Sr substituting for Ca (site 1 of 2) in Ca2ZnGe3H2 (space group Pm) (1 in 8) was studied in PBE, where its near-Fermi-level density of states (DOS, window half-width ≈ 0.4 eV) equals 0.066 states/eV per atom.
Within PBEsol, 3C-SiC(110) surface (space group F-43m, no. 216) (d_slab = 9.3 Å, hydrogen termination) is found to have a nucleus-to-nucleus film thickness excluding hydrogen atoms of 7.695 angstrom and a closest contact distance among atoms other than hydrogen of 1.871 angstrom.
Within PBE, a neutral N vacancy (site 1 of 2) in Lu2YN3 (space group Immm) (30-atom cell) (remark: doubtful) is found to have a calculated maximum gap around the Fermi energy of 0.348 eV and a calculated ε(lowest unoccupied) − ε(highest occupied) of 0.000 eV.
β-TaNO (space group P21/c, no. 14) was studied in PBE0@PBE, where its calculated band gap equals 3.95 eV. In the lab, TaNO (P21/c) shows an optical gap of 2.4 eV (at an unstated temperature, by diffuse reflectance).
Within PBE+rVV10L, a sheet of GaAsP2Se6 (space group R3) (4 layers) (remark: doubtful) is found to have an ionisation energy of 4.97 eV.
Within LDA, Ti-site Zr (site 1 of 2) in LiTi3S6 (space group P-3m1, no. 164) (1 of 12 replaced) (remark: doubtful: it includes the strain energy of another functional's geometry) is found to have a ΔE_sub of -0.34 eV.
ScZnAlO4 (space group R3m, no. 160) was studied in LDA, where its electron band mass equals 0.42 mₑ.
Within PET-OMAD-S (machine-learned potential), GeSiC (space group P3m1) is found to have a V/N of 14.0 Å3/atom.
Within HSE06, CaRuO3 (space group I4/mcm, no. 140) is found to have a net spin moment of 0.40 μB/atom.
Within PBE+D3(BJ), a sheet of In2TeSe (space group Cm) (1 layer) is found to have a nearest-neighbor distance averaged over all atoms of 2.726 angstrom, a thickness between the outermost atoms of 5.742 angstrom, an a of 4.183 angstrom and a lattice parameter b of 21.60 angstrom.
Within r2SCAN, a neutral vacant Si site (site 4 of 4) in ordered Zr0.5Ti0.5Si2 (space group Amm2, no. 38) (30-atom supercell, referenced to the pure elements) is found to have a defect formation enthalpy ΔHf of 1.48 eV.
Within PBE, O-site N (site 2 of 4) in HfSi3O8 (space group P2/m, no. 10) (dopant: N, 12.5%) is found to have a total magnetic moment per cell of 1 μ_B.
Within LDA+U, O-site F in BVO4 (space group I-4, no. 82) (1 of 16 replaced) is found to have a total magnetic moment per cell of 1 μ_B and a maximum site-projected spin moment of 0.948 μ_B.
YMn6Sn4Ge2 (space group P6/mmm, no. 191) was studied in r2SCAN, where its net spin moment equals 1.30 μB/atom. In experiments on it, the saturation moment per atom is 0.9846 μB (hexagonal, Ge on 2c, single crystal, 1.8 K, DC magnetization).
W-site Ta in W2ReO9 (space group P-3m1, no. 164) (dopant: Ta, 25%) was studied in PBE, where its near-Fermi-level density of states (DOS, window half-width ≈ 0.4 eV) equals 0.111 states/eV per atom.
Within PW91, the (010) surface of MnFe3 (space group Cmmm) (3.9 Å film) (remark: doubtful) is found to have a net spin moment of 1.61 μB/atom.
ordered Mg0.5CdZn0.5SO(110) surface (space group Amm2, no. 38) (thickness t = 7.0 Å) was studied in SevenNet-l3i5 (machine-learned potential), where its surface energy equals 0.63 J/m².
A sheet of WSeTe (space group P-3m1) (2 layers) was studied in r2SCAN+D3(BJ) (remark: doubtful), where its directionally averaged hole effective mass (harmonic mean) equals 0.522 mₑ.
FeSi-type ZrSb(001) surface (thickness t = 5.6 Å) was studied in PET-MAD-S 1.6 (machine-learned potential), where its surface energy equals 0.45 J/m².
ScTaO4 (space group C2/m, no. 12) was studied in r2SCAN, where its formation enthalpy equals -3.48 eV per atom.
Within r2SCAN, a two-dimensional structure of NbWS2TeSe (remark: doubtful) is found to have a near-Fermi-level density of states (DOS, window half-width ≈ 0.4 eV) of 0.464 states/eV per atom.
Within PBEsol, a (0001) film of In (about 8 Å thick, with Al for the outermost In) is found to have a workfunction of 4.44 eV.
Cd substituting for Li in LiGaSe2 (space group P-4m2) (1 in 8) was studied in MACE-MPA-0 (machine-learned potential), where its ΔE_sub equals 1.18 eV.
As-site Sb in Ga2AsBi (space group R3m, no. 160) (1 of 13 replaced) was studied in r2SCAN, where its near-Fermi-level density of states (DOS, window half-width ≈ 0.4 eV) equals 0.079 states/eV per atom.
RbFeS2(001) surface (space group C2/c, no. 15) (thickness t = 9.5 Å) was studied in PET-OMat-S (machine-learned potential), where its surface energy equals 0.39 J/m².
Within PBEsol, face-centered cubic Au(110) surface (thickness t = 4.3 Å) is found to have a workfunction of 5.30 eV. Measurements on it find a work function of 5.37 eV (fcc, (110) face).
rhombohedral BiAlO3 (space group R3c, no. 161) was studied in PBE, where its calculated band gap equals 2.87 eV.
Within GLLB-SC, a two-dimensional structure of ZrSn2S6 (space group C2/m, no. 12) (2-layer slab) is found to have a calculated min. direct gap of 2.414 eV.
N substituting for O in a sheet of Tl2O (11.1% N) was studied in HSE06@PBE, where its ionisation energy equals 4.98 eV.
rock-salt SnSe (space group Fm-3m) was studied in PBE, where its a equals 6.066 angstrom. Measurements on SnSe (Fm-3m) find a = 6.02 Å (cF8).
Si-site Bi in ordered Sn0.5Si0.5O2 (space group Cmmm, no. 65) (in-plane biaxial strain of +1.5%, (001)-oriented ({001} in the tetragonal setting), 1 of 4 sites doped) was studied in LDA (remark: doubtful), where its total magnetic moment per cell equals 0.230 μ_B and its maximum site-projected spin moment equals 0.047 μ_B.
Within PBEsol, ZnSiP2(11-20) surface (space group P3m1, no. 156) (thickness t = 7.5 Å) is found to have a nearest-neighbor distance averaged over all atoms of 2.226 angstrom, a slab thickness between the outermost nuclei of 6.554 angstrom and a shortest interatomic distance d_min of 2.131 angstrom.